Compound, Space group, System, Theory, Average volume per atom [A^3/atom], expt.
cadmium zinc selenide (CdZn3Se4), No. 215, -, DFT (r2SCAN), 24, -
intermetallic CaAl2Sn2, No. 164, -, DFT (r2SCAN), 26, -
palladium platinum tin silicide (Pd3Pt3Sn2Si), No. 189, NM calculation, DFT (r2SCAN), 16, -
NiCoCl4, P2/m, -, r2SCAN+U, 20, -
copper mercury gallium oxide (CuHg2GaO4), No. 10, -, DFT (r2SCAN), 15, -
TaNbBe4, F-43m, -, DFT (r2SCAN), 12, -
gold osmium oxide (AuOs3O9), No. 191, -, DFT (r2SCAN), 13, -
intermetallic ErMo2Ga4, No. 139, -, DFT (r2SCAN), 17, -
intermetallic SrMgZn, No. 62, -, DFT-PBE, 28, -
PdV2Br4Cl2, C2/m, -, r2SCAN+U+rVV10, 24, -
barium scandium rhenium oxide (Ba2ScReO6), No. 225, -, DFT-PBE, 14, -
KMnHP3O10, No. 2, -, r2SCAN+U, 13, -
potassium nickel oxide (K2NiO2), No. 72, -, DFT (r2SCAN), 17, K2NiO2 (I4/mmm): volume 20.06 Å³/atom (diffraction)
Bi2ScO4Br, P4/mmm, -, vdW-DF-cx, 16, -
intermetallic CaNiPb, No. 62, -, DFT (r2SCAN), 22, -
sodium manganese chloride (Na2MnCl4), No. 55, -, r2SCAN+U, 23, volume 22.66 Å³/atom (diffraction)